r2SCAN gives BeTa4N5 (space group R3m) (remark: the magnetic order is undecided) a largest atomic magnetic moment of 0.17 μ_B, a saturation magnetisation μ_0M_s of 0.00 T and an unsigned degree of spin polarisation at E_F of 0.0 %.
r²SCAN+U gives MnBO3 (space group C2/c) a largest atomic magnetic moment of 3.42 μ_B, a saturation magnetisation μ_0M_s of 1.02 T and an energy by which FM order is favored over the best competing order of 8.8 meV per magnetic atom.
r2SCAN gives ThNi3Pt2 (space group R3m) a largest atomic magnetic moment of 0.53 μ_B, a saturation magnetisation μ_0M_s of 0.18 T, an unsigned degree of spin polarisation at E_F of 67 % and an energy by which FM order is favored over the best competing order of 9 meV per magnetic atom.
r2SCAN predicts that Mn4Ni3Sb4 (space group P-43m) has a largest atomic magnetic moment of 3.97 μ_B, a saturation magnetisation μ_0M_s of 0.95 T, an unsigned degree of spin polarisation at E_F of 53 % and an energy by which FM order is favored over the best competing order of 97 meV per magnetic atom.
PBE predicts that CrPt6Ge (space group I-42m) has a largest atomic magnetic moment of 2.87 μ_B, a saturation magnetisation μ_0M_s of 0.30 T, an unsigned degree of spin polarisation at E_F of 36 % and an energy by which FM order is favored over the best competing order of 62 meV per magnetic atom.
r2SCAN gives LiAgFeF6 (space group Pc) a largest atomic magnetic moment of 3.91 μ_B, a saturation magnetisation μ_0M_s of 0.43 T and an energy by which FM order is favored over the best competing order of 4 meV per magnetic atom.
r²SCAN+U gives Ba2PdWO6 (space group Fm-3m) a largest atomic magnetic moment of 1.27 μ_B, a saturation magnetisation μ_0M_s of 0.00 T and an energy by which FM order is favored over the best competing order of -95 meV per magnetic atom.
r2SCAN gives FeVO4 (space group Cmcm) a largest atomic magnetic moment of 3.87 μ_B, a saturation magnetisation μ_0M_s of 0.00 T and an energy by which FM order is favored over the best competing order of -46 meV per magnetic atom. Experiment gives FeVO4 (P-1) an ordered moment of 4.51 μB (for Fe, the largest of three sites, along the ellipse's major axis, at 2 K, by neutron diffraction).
r2SCAN predicts that K11Sb4 (space group Pm-3m) has a largest atomic magnetic moment of 0.16 μ_B, a saturation magnetisation μ_0M_s of 0.02 T, an unsigned degree of spin polarisation at E_F of 93 % and an energy by which FM order is favored over the best competing order of 9 meV per magnetic atom.
r2SCAN gives Al17Mo4S32 (space group P-42m) (remark: the magnetic order is undecided) a largest atomic magnetic moment of 0.17 μ_B and a saturation magnetisation μ_0M_s of 0.01 T.
r²SCAN+U predicts that NiMnF4 (space group Cmmm) has a largest atomic magnetic moment of 4.25 μ_B, a saturation magnetisation μ_0M_s of 0.48 T and an energy by which FM order is favored over the best competing order of -28 meV per magnetic atom.
r2SCAN gives FeGeAs2 (space group I-42d) a largest atomic magnetic moment of 3.04 μ_B, a saturation magnetisation μ_0M_s of 0.00 T, an unsigned degree of spin polarisation at E_F of 0.0 % and an energy by which FM order is favored over the best competing order of -208 meV per magnetic atom.
r2SCAN predicts that CeCo2Ni2Al (space group Cmmm) (remark: the magnetic order is undecided) has a largest atomic magnetic moment of 1.11 μ_B, a saturation magnetisation μ_0M_s of 0.00 T, an unsigned degree of spin polarisation at E_F of 0.0 % and an energy by which FM order is favored over the best competing order of -3 meV per magnetic atom.
r²SCAN+U predicts that Ba3Fe3O7 (space group P4/mmm) (remark: the magnetic order is undecided) has a largest atomic magnetic moment of 3.77 μ_B, a saturation magnetisation μ_0M_s of 0.00 T and an energy by which FM order is favored over the best competing order of -119.1 meV per magnetic atom.
r2SCAN predicts that BaLaMnFeO6 (space group F-43m) has a largest atomic magnetic moment of 3.78 μ_B, a saturation magnetisation μ_0M_s of 0.78 T and an energy by which FM order is favored over the best competing order of 7 meV per magnetic atom.
r²SCAN+U+rVV10 predicts that Rb3Fe4Cl12 (space group R-3) has a largest atomic magnetic moment of 4.01 μ_B, a saturation magnetisation μ_0M_s of 0.00 T and an energy by which FM order is favored over the best competing order of -107 meV per magnetic atom.